Calculated properties

## CSe2 in Pa-3, no. 205, at 1 GPa
rVV10 results
cell volume per atom: 26.7 Å³/atom

## InAlSbAs in P3m1
DFT-LDA results
cell volume per atom: 27.8 Å³/atom

## AuGaTe2 in I-42d, no. 122
HSE06 hybrid DFT results
cell volume per atom: 29.9 Å³/atom

## NbO2 in I41/amd
MACE-MPA-0 (machine-learned potential) results
cell volume per atom: 12.8 Å³/atom
measured: NbO2 (I41/a): volume = 11.72 Å³/atom (diffraction)

## W3VCrN5 in R3m, no. 160, at 3 GPa
PET-OMat-S (machine-learned potential) results
remark: not the ground state
cell volume per atom: 9.6 Å³/atom

## MnPd2Co3 in C2/m
MACE-MPA-0 (machine-learned potential) results
cell volume per atom: 13.0 Å³/atom

## C7H3F2As in P21/m
rVV10 results
cell volume per atom: 13.1 Å³/atom

## NbWTi4Si2C8 in Pm, no. 6
PET-OMat-S (machine-learned potential) results
cell volume per atom: 12.7 Å³/atom

## In3GaSb4 in P-4m2, no. 115
PET-OMat-S (machine-learned potential) results
cell volume per atom: 34.9 Å³/atom

## VPd5 in Cmmm, no. 65, -2.4% biaxial strain in the (100) plane
PET-OMat-S (machine-learned potential) results
cell volume per atom: 14.6 Å³/atom

## CH3N3O2Se in P-1, no. 2, at 6 GPa
rVV10 results
cell volume per atom: 9.8 Å³/atom

## CuO in Cmce, started as Cmce
r²SCAN+rVV10 results
cell volume per atom: 10.0 Å³/atom
measured: CuO (C2/c): volume = 10.11 Å³/atom (diffraction)

## Cd3Mg3S2Te4 in Pm
PET-OMat-S+D3(BJ) (machine-learned potential) results
cell volume per atom: 30.1 Å³/atom

## CoAgCu3 in R3m, no. 160, -3% biaxial strain in the (0001) plane
MACE-MPA-0 (machine-learned potential) results
cell volume per atom: 12.6 Å³/atom

## B3AlSb3As in Pmm2
GGA-PBEsol results
cell volume per atom: 19.2 Å³/atom

## alpha-CO, at 2 GPa
rev-vdW-DF2 results
cell volume per atom: 16.4 Å³/atom